Calculated properties

At the rev-vdW-DF2 level, a Sb_Hf center (next to 6 Se) in HfSSe (space group No. 164) (1 in 8) shows a computed largest eigenvalue gap in the neighborhood of the Fermi level of 0.225 eV and a computed energy separation between the highest filled and lowest empty states of 0.000 eV.

At the rev-vdW-DF2 level, an I_Se center in rock-salt PbSe (space group No. 225) (25% I) shows a computed largest eigenvalue gap in the neighborhood of the Fermi level of 0.399 eV and a computed energy separation between the highest filled and lowest empty states of 0.000 eV. As measured, undoped PbSe (Fm-3m) has a band gap of 0.28 eV (300 K).

According to HSE06@PBE, a neutral O vacancy (3-fold site) in MgSn2O4 (space group Imma) (28-atom cell) has a computed largest eigenvalue gap in the neighborhood of the Fermi level of 1.260 eV and a computed energy separation between the highest filled and lowest empty states of 1.260 eV.

At the r2SCAN meta-GGA level, a S_N center (site 2 of 8) in Ge3N8Si2Ti (space group No. 6) (1 in 24) shows a computed largest eigenvalue gap in the neighborhood of the Fermi level of 1.973 eV and a computed energy separation between the highest filled and lowest empty states of 0.272 eV.

At the rev-vdW-DF2 level, a neutral F_i center in BN (space group No. 187) (36-atom cell) shows a computed largest eigenvalue gap in the neighborhood of the Fermi level of 4.235 eV and a computed energy separation between the highest filled and lowest empty states of 0.000 eV. Experimentally, undoped BN (P-6m2) has an optical gap of 6.04 eV (deep-UV cryogenic micro-photoluminescence of the exciton).

At the DFT (PBE) level, Ge5Si (space group No. 8) (under +1% of biaxial strain in the (001) plane) shows a computed largest eigenvalue gap in the neighborhood of the Fermi level of 0.214 eV and a computed energy separation between the highest filled and lowest empty states of 0.214 eV.

At the HSE06 hybrid DFT level, an In_Si center in As4HfMg2Si (space group No. 82) (1 in 4) shows a computed largest eigenvalue gap in the neighborhood of the Fermi level of 1.206 eV, a computed energy separation between the highest filled and lowest empty states of 0.000 eV and a largest atomic spin magnetic moment of 0.107 μ_B.

According to HSE06+D3(BJ), a neutral As vacancy in B2AsSb (space group R3m) (28-atom cell) (remark: doubtful) has a computed largest eigenvalue gap in the neighborhood of the Fermi level of 0.413 eV.

According to DFT (PBE), a neutral V_B center in BBe2F2O3Rb (space group No. 155) (36-atom cell) has a computed largest eigenvalue gap in the neighborhood of the Fermi level of 4.587 eV and a computed energy separation between the highest filled and lowest empty states of 0.000 eV. Measurements on undoped BBe2F2O3Rb (R32) find an optical gap of 8.18 eV (UV absorption edge).

At the HSE06 hybrid DFT level, Cl substituting for Se (site 2 of 3) in W2SSe3 (space group P3m1) (1 in 12) (remark: doubtful: the cell may not be fully relaxed) shows a computed largest eigenvalue gap in the neighborhood of the Fermi level of 0.605 eV, a total spin magnetic moment of the cell of 1 μ_B and a largest atomic spin magnetic moment of 0.183 μ_B.

At the DFT-LDA level, a neutral O vacancy in HfO2 (space group P42/nmc) (under +1% of biaxial strain in the (001) plane, 24-atom cell) shows a computed largest eigenvalue gap in the neighborhood of the Fermi level of 2.617 eV and a computed energy separation between the highest filled and lowest empty states of 1.233 eV. Experimentally, undoped HfO2 (phase not stated) has a band gap of 5.9 eV.

According to rVV10, a Ta_W center in MoO6W (space group No. 6) (1 in 4) has a computed largest eigenvalue gap in the neighborhood of the Fermi level of 1.230 eV and a computed energy separation between the highest filled and lowest empty states of 0.147 eV.